With MACE-MPA-0 (machine-learned potential), we obtain for BaMgBiCl (space group P4/nmm) (at 1.5 GPa) a volume of 35 Å³ per atom.

With MACE-MPA-0 (machine-learned potential), we obtain for AgAl (space group R-3m, No. 166) a volume of 17 Å³ per atom.

Calculations on ZrPtS4 (space group P2/m, No. 10) (-2% uniaxial strain along [010]) with PBE+D3(BJ) yield a volume of 20 Å³ per atom.

Calculations on β-LiAl (space group Fd-3m) (at 5 GPa) with DFT-PBEsol yield a volume of 15 Å³ per atom.

With DFT-r2SCAN, we obtain for HfWO5 (space group Pmn2_1, No. 31) (-1.5% uniaxial strain along [001]) a volume of 14 Å³ per atom.

Calculations on hcp Rh with DFT-PBE yield a volume of 14 Å³ per atom. In the lab, Rh (Fm-3m) shows a volume of 13.75 Å³/atom (diffraction).

Calculations on Pt2HgTe3 (space group P-3m1, No. 164) (-3% biaxial strain in the (0001) plane) with MACE-MPA-0 (machine-learned potential) yield a volume of 26 Å³ per atom.

With DFT-PBEsol, we obtain for ordered Zr0.75Ti0.25O2 (space group C222, No. 21) (-2.25% biaxial strain in the (100) plane) a volume of 13 Å³ per atom.

Calculations on AsTe (space group Fm-3m) with SevenNet-l3i5 (machine-learned potential) yield a volume of 26 Å³ per atom.

With revPBE, we obtain for Heusler AuCuZn2 (space group Fm-3m) a volume of 15 Å³ per atom. In experiments on it, the volume is 14.38 Å³/atom (diffraction).

With CHGNet 0.3.0 (machine-learned potential), we obtain for Hf2Ag (space group I4/mmm, No. 139) (+1.5% biaxial strain in the (001) plane) (remark: doubtful: it relaxed to a cell whose proportions differ from the given one's by over 8%) a volume of 21 Å³ per atom.

With DFT-PBE, we obtain for La2Ni2Cu4P5 (space group I4/mmm, No. 139) a volume of 15 Å³ per atom.

Calculations on ordered Mg0.75Zn0.25O (space group Pm-3m, No. 221) (at 10 GPa) with SevenNet-0 (machine-learned potential) yield a volume of 9 Å³ per atom.

Calculations on Ga2AlAs3 (space group Imm2) (+3% biaxial strain in the (001) plane) with PET-OMat-S (machine-learned potential) yield a volume of 24 Å³ per atom.

With MACE-MPA-0 (machine-learned potential), we obtain for Fe2NiB3 (space group Cmcm, No. 63) (-3% biaxial strain in the (001) plane) a volume of 8 Å³ per atom.

With DFT-PBEsol, we obtain for ScAlO3 (space group R3m) (-2% uniaxial strain along [11-20]) a volume of 10 Å³ per atom. Experimentally, unstrained ScAlO3 (Pnma) has a volume of 9.30 Å³/atom (diffraction).

With DFT-r2SCAN, we obtain for GeSiCSn (space group Pmm2) a volume of 18 Å³ per atom.

With DFT-PBE, we obtain for Sn3HfF10 (space group Pmmm) a volume of 14 Å³ per atom.

With PBE+D3(BJ), we obtain for rock-salt AgCl (space group Fm-3m, No. 225) a volume of 21 Å³ per atom. Experiment gives it a volume of 21.33 Å³/atom (diffraction).

With SevenNet-l3i5 (machine-learned potential), we obtain for Ta2W3C2N3 (space group Pm, No. 6) a volume of 11 Å³ per atom.

With DFT (LDA), we obtain for AlSb (space group F-43m) a volume of 29 Å³ per atom. In experiments on AlSb (F-43m), the volume is 28.86 Å³/atom (diffraction).

Calculations on Li6InAuS4 (space group R-3, No. 148) with DFT-PBEsol yield a volume of 18 Å³ per atom.

Calculations on ordered InP0.25As0.75 (space group Cmm2, No. 35) (+3.6% biaxial strain in the (100) plane) with DFT-PBE yield a volume of 30 Å³ per atom.

With SevenNet-0 (machine-learned potential), we obtain for hcp Fe (space group P6_3/mmc, No. 194) (+0.75% biaxial strain in the (10-10) plane) a volume of 10 Å³ per atom. Measurements on unstrained Fe (Im-3m) find a volume of 11.73 Å³/atom (diffraction).

Calculations on breithauptite (NiSb) (space group P6_3/mmc, No. 194) with rSCAN yield a volume of 17 Å³ per atom. As measured, it has a volume of 17.28 Å³/atom (diffraction).

Calculations on VNi5Co4 (space group P4/mmm, No. 123) with PET-OMat-S (machine-learned potential) yield a volume of 11 Å³ per atom.

Calculations on CdHgS2 (space group P-4m2) with DFT-PBEsol yield a volume of 25 Å³ per atom.

Calculations on ordered Hf0.5Zr0.5O2 (space group I-4m2, No. 119) with DFT-PBE yield a volume of 14 Å³ per atom.

With optB88-vdW, we obtain for Sr2TiSnO6 (space group I4/m, No. 87) (-1.5% biaxial strain in the (100) plane) a volume of 13 Å³ per atom.

Calculations on chalcopyrite CuGaTe2 (space group I-42d, No. 122) (-1.6% biaxial strain in the (001) plane) with DFT-PBE yield a volume of 28 Å³ per atom.

Calculations on gamma-GeTe (space group Pnma) with rev-vdW-DF2 yield a volume of 27 Å³ per atom. When GeTe (Fm-3m) is measured, the volume is 27.27 Å³/atom (diffraction).

Calculations on Hf2CN (space group Pm, No. 6) with DFT-PBE yield a volume of 12 Å³ per atom.